In the lab, IrSn (P63/mmc) shows a = 3.98 Å (B8_1). When NiAs-type IrSn is calculated with DFT-PBE, the density is 12.95 g/cm³, the mean nearest-neighbour (NN) spacing is 2.725 Å, the unit-cell parameter a is 4.033 Å, the lattice parameter c is 5.660 Å and the mean bond length between the Ir site and its 8 nearest neighbours is 2.751 Å.
In experiments on Sb (R-3m), the Young's modulus is 77.9 GPa (298 K). In experiments on Sb (trigonal, R-3m), the shear modulus is 20 GPa. In experiments on Sb (α-As type, R-3m), the Poisson's ratio is 0.25. We ran PET-OMat-S (machine-learned potential) on simple cubic antimony and found that its polycrystalline shear modulus in the Voigt-Reuss-Hill approximation is 28.39 GPa, its VRH Young's modulus is 68.43 GPa, its C11 is 133.5 GPa, its C12 is -8.71 GPa, its C44 is 13.63 GPa and its VRH Poisson's ratio is 0.205.
When MoTe2 (P63/mmc) at ambient pressure is measured, the smallest direct gap is 1.03 eV (room-temperature photoluminescence). We ran HSE06@PBE on alpha-molybdenum ditelluride (P = 1 GPa) and found that its calculated minimum direct band gap is 1.482 eV.
We ran DFT (LDA) on Ga4Al2P3Sb3 in P-4m2 (ordered, space group P-4m2, 44% unlike pairs) and found that its cell volume per atom is 24 Å³ per atom.
We ran DFT-PBEsol on BaCa2PbSe in P4/mmm and found that its DOS within ~0.2 eV of EF is 0.232 states/eV per atom.
When NaCuS in P4/nmm (fixed NaCuSe cell) is calculated with DFT (LDA), the polycrystalline shear modulus in the Voigt-Reuss-Hill approximation is 18.26 GPa, the VRH Young's modulus is 44.13 GPa, the C11 is 74.11 GPa, the C12 is 7.08 GPa, the C13 is 13.99 GPa and the C33 is 27.75 GPa.
When ZrMoN2 in R-3m (+1.5% biaxial strain in the (0001) plane) is calculated with RPBE, the DOS within ~0.2 eV of EF is 0.579 states/eV per atom.
We ran SevenNet-0 (machine-learned potential) on monoclinic barium bismuthate in C2/m ([010], [001] shear strain component = +2.25%) and found that its strain energy is 1.319 meV atom⁻¹ and its shear stress τ is 1.083 GPa.
When anti-NiAs-type niobium nitride (-3% (10-10) biaxial strain) is calculated with revPBE, the DOS within ~0.2 eV of EF is 0.200 states/eV per atom and the mean Fermi velocity ⟨vF⟩ is 5.277 10⁵ m/s.
We ran WC on Pt3PdGeSi3 in Pm (remark: doubtful: it includes the strain energy of another functional's geometry) and found that its enthalpy of formation is -0.6 eV atom⁻¹.
We ran PET-OMat-S+D3(BJ) (machine-learned potential) on WMo3S8 in Pmm2 (-2.4% biaxial strain in the (010) plane) and found that its cell volume per atom is 17 Å³ per atom.
Experimentally, Sr3Au2 (R-3) has a = 9.604, c = 18.36 Å (diffraction). When Sr3Au2 in R-3 is calculated with DFT-PBE, the unit-cell parameter a is 9.721 Å, the lattice parameter c is 18.62 Å, the density is 6.440 g/cm³, the mean nearest-neighbour (NN) spacing is 3.231 Å, the distance from gold to the closest atom in its first coordination shell is 3.224 Å and the maximum first-shell bond length around gold is 3.656 Å.
When Sc2Ge2S5 in P-3m1 is calculated with DFT-HSE06, the calculated minimum direct band gap is 1.370 eV.
When CsCl-type CoTi is calculated with SCAN, the total magnetic moment per atom is 0.4 Bohr magnetons per atom.
When unstrained GaN (P63mc) is measured, the volume is 11.52 Å³/atom (diffraction). We ran PET-OMAD-S (machine-learned potential) on hexagonal gallium nitride (+2.4% strain applied along the [1-100] axis) and found that its cell volume per atom is 12 Å³ per atom.
We ran PET-OMat-S (machine-learned potential) on Ni4GeSi3 in R3 (-1% (0001) biaxial strain) and found that its strain energy is 1.319 meV atom⁻¹ and its mean biaxial stress (tension positive) is -1.782 GPa.
We ran PET-OMAD-S (machine-learned potential) on Pb2SnTiO6 in Amm2 (-0.5% biaxial strain in the (001) plane) and found that its strain energy is 0.426 meV atom⁻¹ and its mean biaxial stress (tension positive) is -1.043 GPa.
When PbRuPAs in P3m1 is calculated with DFT-r2SCAN, the unit-cell parameter a is 3.653 Å, the lattice parameter c is 8.419 Å, the density is 7.070 g/cm³ and the mean nearest-neighbour (NN) spacing is 2.419 Å.
When Pb2HfZrO6 in P4/mmm is calculated with MACE-MPA-0+D3(BJ) (machine-learned potential) (remark: without LO-TO splitting), the maximum zone-center phonon frequency (no LO-TO splitting) is 759 cm-1.
We ran DFT-PBE on MgZrHg6 in P-6m2 and found that its cell volume per atom is 22 Å³ per atom.
We ran DFT (LDA) on Al3InN4 in Pm-3m (-3% uniaxial strain along [110]) and found that its density is 5.649 g/cm³, its mean nearest-neighbour (NN) spacing is 2.080 Å, its distance from indium to the closest atom in its first coordination shell is 2.080 Å, its maximum first-shell bond length around indium is 2.139 Å and its average transverse strain is 0.628 %.
When ZrSnSe4 in P-3m1 (on the lattice of ZrSnS4) is calculated with DFT (LDA), the softest optical mode frequency at q = 0 (negative if unstable) is 46.43 cm-1.
When InAlS3 in P63/mmc is calculated with DFT-PBE, the cell volume per atom is 21 Å³ per atom.
We ran WC on an ultrathin sheet of tin monosulfide and found that its ionisation energy is 4.5 eV.
We ran PBE+D3+SOC on Zn4SSeTe2 in Pm (P = 1.5 GPa) and found that its electron band mass is 0.11 m0.
We ran PET-MAD-S 1.6 (machine-learned potential) on Ti3Nb2Al3 in P63/mcm (+1.5% (10-10) biaxial strain) and found that its cell volume per atom is 18 Å³ per atom.
We ran MACE-MPA-0+D3(BJ) (machine-learned potential) on In2Ga2SSe3 in P3m1 (-3% biaxial strain in the (0001) plane) and found that its strain energy is 15.79 meV atom⁻¹ and its mean biaxial stress (tension positive) is -3.262 GPa.
When Ce3ZrO8 in C2/c (+1.2% biaxial strain in the (010) plane) is calculated with r²SCAN0, the calculated bandgap is 4.5 eV.
We ran MACE-MPA-0 (machine-learned potential) on WMoGeSi3 in P4mm (+2% (001) biaxial strain) and found that its strain energy is 18.16 meV atom⁻¹ and its mean biaxial stress (tension positive) is 9.923 GPa.
When unstrained CaAgP (P-62m) is measured, the volume is 19.93 Å³/atom (diffraction). When CaAgP in P-62m (+0.5% strain applied along the [0001] axis) is calculated with PET-OMat-S (machine-learned potential), the cell volume per atom is 20 Å³ per atom.
When GaBSb2 in R3m is calculated with DFT (LDA), the cell volume per atom is 22 Å³ per atom.
We ran DFT-PBE on lithium auride in P2/m and found that its enthalpy of formation is -0.5 eV atom⁻¹.